Computed values

MgSb₂O₆ (space group P-31m, #162) was studied in PBEsol+D3(BJ), where its theoretical direct gap Eg,dir equals 2.597 eV. Experimentally, MgSb2O6 (P42/mnm) has an optical gap of 4.3 eV (powder, optical).

Within r²SCAN, BaAs₂O₆ (space group C2/c, #15) (+1.5% [001] uniaxial strain, lateral dimensions fixed) is found to have a theoretical direct gap Eg,dir of 3.617 eV.

Within PBEsol+DMFT, W₃MoN₄ (space group Fmm2, #42) is found to have a largest local d moment surviving at long times in the paramagnet of 0.091 Bohr magnetons, a maximum equal-time d-shell moment of 1.709 Bohr magnetons and an effective mass enhancement of 1.037.

Within r²SCAN+D3(BJ), TaW3SSe7 (space group P3m1) (-0.5% uniaxial strain along [11-20]) is found to have a unit-cell edge length a of 3.319 Å, a c-axis length of 25.86 Å, a crystallographic density Dx of 8.892 g/cc, an average nearest-neighbour interatomic distance of 2.523 Å, a smallest first-neighbour distance of tantalum of 2.562 Å and a longest Ta–neighbour distance in the first coordination sphere of 2.567 Å.

Within HSE06+D3, As₂SO₂ (space group C2, #5) (under biaxial strain of +1.5% in the (001) plane) is found to have a CBM effective mass of 0.85 mₑ.

Within r²SCAN, MgTiCdGa (space group Pmmm, #47) is found to have a formation energy from the elements of -0.20 eV per atom.

NaHgSe (space group C2/m) (+2% uniaxial strain along [001], other dimensions held) was studied in GGA-PBEsol, where its average nearest-neighbour interatomic distance equals 2.632 Å, its smallest first-neighbour distance of mercury equals 2.512 Å and its longest Hg–neighbour distance in the first coordination sphere equals 2.614 Å.

Ba₃Fe₂SnO₉ (space group P-3m1, #164) was studied in GGA-PBEsol, where its formation energy from the elements equals -2.08 eV per atom.

Within vdW-DF-C09, Ba2SrZr3O9 (space group Cmm2) (remark: doubtful) is found to have a formation energy from the elements of -3.64 eV per atom.

Within r²SCAN, Cu2In3Bi2 (space group C2/m) is found to have a density of states within about 0.2 eV of the Fermi energy of 0.343 states/eV per atom.

PtAu₅ (space group P-62m, #189) was studied in GGA-PBEsol, where its density of states within about 0.2 eV of the Fermi energy equals 0.339 states/eV per atom.

Within rev-vdW-DF2, AgGaP₂SeS₅ (space group P1, #1) is found to have a CBM effective mass of 0.28 mₑ.

Sc₂TiO₅ (space group Cmcm, #63) (under biaxial strain of +2.4% in the (001) plane) was studied in HSE, where its theoretical direct gap Eg,dir equals 4.804 eV.

TaMnPd₆ (space group P4/mmm, #123) was studied in MACE-MPA-0 (machine-learned potential), where its atomic volume equals 15.5 Å³ per atom.

KMgBiBr₆ (space group P312, #149) (under 3 GPa) was studied in HSE, where its unit-cell edge length a equals 7.044 Å, its c-axis length equals 6.503 Å, its crystallographic density Dx equals 4.467 g/cc, its average nearest-neighbour interatomic distance equals 2.707 Å and its average Br-site bond length (3 nearest neighbors) equals 2.855 Å.

BaPbTe₂ (space group P4/mmm, #123) was studied in DFT-LDA, where its elastic modulus C33 equals 99.91 GPa, its elastic modulus C44 equals 8.30 GPa, its Hill-averaged Poisson ratio equals 0.292, its polycrystalline longitudinal elastic wave velocity vl equals 3.128 km s⁻¹, its speed of sound (shear waves, polycrystal) equals 1.697 km s⁻¹ and its Debye characteristic temperature from elastic data equals 169.5 K.

Within PET-OMat-S+D3(BJ) (machine-learned potential), HfGeSeTe₃ (space group Cmc2₁, #36) is found to have an atomic volume of 27.3 Å³ per atom.

Within PET-OMat-S (machine-learned potential), Hf₂FeCu₃Al₂ (space group P3m1, #156) is found to have a formation energy from the elements of -0.29 eV per atom.

CuCN (space group P6mm) (+1.2% biaxial strain in the (11-20) plane) was studied in r²SCAN, where its unit-cell edge length a equals 3.406 Å, its c-axis length equals 4.841 Å, its crystallographic density Dx equals 3.083 g/cc, its average nearest-neighbour interatomic distance equals 1.389 Å, its smallest first-neighbour distance of nitrogen equals 1.166 Å and its longest N–neighbour distance in the first coordination sphere equals 1.166 Å. In experiments on unstrained CuCN (monoclinic), the density is 2.92 g/cm³.

Within r²SCAN, thortveitite (Sc₂Si₂O₇) (space group C2/m, #12) (under 2.5 GPa) is found to have a CBM effective mass of 1.93 mₑ.

Within r²SCAN, MgTa₂O₆ (space group P4₂/mnm, #136) is found to have a hole eff. mass (directional harmonic avg.) of 1.965 mₑ.

Within r²SCAN, ScBiO3 (space group Cc) (-0.75% uniaxial strain along [001]) (remark: doubtful) is found to have a hole eff. mass (directional harmonic avg.) of 1.632 mₑ.

RePdO4 (space group P21/c) was studied in r²SCAN, where its average Re-site bond length (6 nearest neighbors) equals 1.905 Å.

TaCr₂Mo₈ (space group C2/m, #12) (at the lattice parameters of TaW₂Mo₈) was studied in r²SCAN, where its average nearest-neighbour interatomic distance equals 2.687 Å and its average Cr-site bond length (8 nearest neighbors) equals 2.716 Å.

Within SevenNet-l3i5 (machine-learned potential), CaGaAsO (space group P6₃mc, #186) (remark: without LO-TO splitting) is found to have an ω_max(Γ) of 500 cm^-1.

Ga₂AlP₃ (space group Cm, #8) (under biaxial strain of -1% in the (010) plane) was studied in mBJ, where its hole eff. mass (directional harmonic avg.) equals 0.410 mₑ.

wadsleyite (Mg₂SiO₄) (space group Imma, #74) was studied in DFT-LDA, where its theoretical direct gap Eg,dir equals 4.810 eV. Experimentally, Mg2SiO4 (forsterite, olivine, Pnma) has a band gap of 8.8 eV (approximate).

Within r²SCAN+D4, C₁₆H₈F₆O₆S₂ (space group P-1, #2) (under 6 GPa) (remark: doubtful: the cell isn't fully relaxed) is found to have an atomic volume of 9.0 Å³ per atom. When C16H8F6O6S2 (P-1) at ambient pressure is measured, the volume is 11.34 Å³/atom (100 K, diffraction).

Within WC, Mg₂HfGeO₆ (space group R3, #146) (remark: doubtful) is found to have a hole eff. mass (directional harmonic avg.) of 1.669 mₑ.

Within HSE12s, ScIn₃S₆ (space group R3, #146) is found to have a theoretical energy gap of 2.45 eV.

Ba₂SrSb₂ (space group P-3m1, #164) was studied in HSE, where its atomic volume equals 42.8 Å³ per atom.

Within r²SCAN+rVV10, Cr₂OTeCl₂ (space group Pmmn, #59) (under 1 GPa) is found to have an atomic volume of 19.7 Å³ per atom.